WC run on orthorhombic ordered MnAs0.5P0.5 (Pmc2_1), (1+1) SL finished: DOS near EF (about ±0.4 eV) = 0.588 states/eV per atom, electron spin polarization in an energy window around EF = -44.23 %, maximum atom-resolved spin moment = 1.587 Bohr magnetons
PBE+D3 run on trigonal BInPSb (P3m1) finished: average electron effective mass = 0.27 m0
PBEsol run on tetragonal BaClF (P4/nmm) finished: ε(0) = 8.9
MS2 run on CdCl2, sheet, two layers, parallel, Cl over Cd finished: electron affinity (EA) = 4.00 eV
PET-OMAD-S+D3(BJ) (machine-learned potential) run on wurtzite HgTe (P6_3mc) finished: cell volume per atom = 33.3 Å^3/atom [expt.: HgTe (F-43m): volume 33.50 Å³/atom (diffraction)]
PBEsol run on CuAu-type AgInS2 finished: formation energy = -0.43 eV/atom
PET-OMAD-S (machine-learned potential) run on orthorhombic ordered Ti3Al0.5In0.5C (Pmma), (2+2) SL finished: G_VRH = 85.61 GPa, Young's modulus E in the Hill approximation = 215.2 GPa
PET-OMAD-S (machine-learned potential) run on Li2InSb (P4/mmm) finished: formation energy = -0.36 eV/atom
LAK run on trigonal ordered HgTe0.5Se0.5 (P3m1), (4+4) SL finished: calculated band-gap energy = 0.00 eV
PET-OMAD-S (machine-learned potential) run on In2Ga2Sb3P (Cmm2), 1 + 1 superlattice finished: bulk modulus B = 50 GPa
HSE06@PBE run on monoclinic ordered GaAl0.5In0.5O3 (Pm), (2+2) SL finished: calculated band-gap energy = 3.61 eV
PBEsol run on tetragonal ordered Cd0.5Mg0.5O (P-4m2) finished: formation energy = -1.81 eV/atom
LDA run on hexagonal MoN (P6_3/mmc) finished: DOS near EF (about ±0.4 eV) = 0.393 states/eV per atom
PBE run on OTl2, two-dimensional structure finished: calculated direct band gap = 0.930 eV
HSE06@PBE run on hexagonal SSeW (P-6m2) finished: calculated band-gap energy = 1.30 eV [expt.: SSeW (P3m1): optical gap 1.89 eV (film, 1 layer, 4 K, reflectance contrast and photoluminescence)]
PBEsol run on cubic NbRu2Sc (Fm-3m) finished: cell volume per atom = 15.6 Å^3/atom